First-principles data

According to GGA-PBEsol, ScSbO₃ in R3m, no. 160 has a static dielectric constant of 12.8.
At the vdW-DF2 level, tantalum phosphide (TaP) in I4₁md, no. 109 (biaxially strained by +1.6% in the (001) plane, cell otherwise fixed) (remark: without LO-TO splitting) shows a highest zone-center phonon frequency of 368 cm⁻¹. In experiments on unstrained TaP (I41md), the highest zone-centre phonon is 411 cm⁻¹ (single crystal, Raman at room temperature).
According to GGA-PBEsol, ordered BeSe₀.₇₅S₀.₂₅ in Amm2, no. 38 has a highest zone-centre vibration of the computed cell of 579.6 cm⁻¹ and an energy of mixing from BeS and BeSe in the P42/mnm structure of 9.800 meV/atom.
At the r²SCAN+D3(BJ) level, wurtzite mercuric sulfide in P6₃mc, no. 186 (remark: without LO-TO splitting) shows a highest zone-center phonon frequency of 290 cm⁻¹. In the lab, HgS (P3121) shows a highest zone-centre phonon of 342 cm⁻¹ (Raman and infrared spectroscopy).
At the DFT-LDA level, barium thiosilicate (Ba₂SiS₄) in P2₁/m, no. 11 (remark: doubtful: it includes the strain energy of another functional's geometry) shows a formation energy of -1.76 eV per atom.
According to rVV10, 1T-vanadium diselenide in P3̄m1, no. 164 (+2% strain applied along the [0001] axis) has a volume of 21.1 Å³ per atom.
According to GW (G0W0 from HSE06), WZ aluminum arsenide (+2.4% strain applied along the [0001] axis) has a computed smallest direct gap of 3.042 eV. Experimentally, unstrained AlAs (zincblende, F-43m) has a smallest direct gap of 3.03 eV (300 K, excitonic gap, high impurity content, photoluminescence).
At the GGA-PBEsol level, magnesium orthosilicate (Mg₂SiO₄) in P3̄m1, no. 164 (+1.2% strain applied along the [112̄0] axis) shows a static dielectric constant of 8.1. In experiments on unstrained Mg2SiO4 (forsterite, Pnma), the static permittivity is 6.2 (298 K).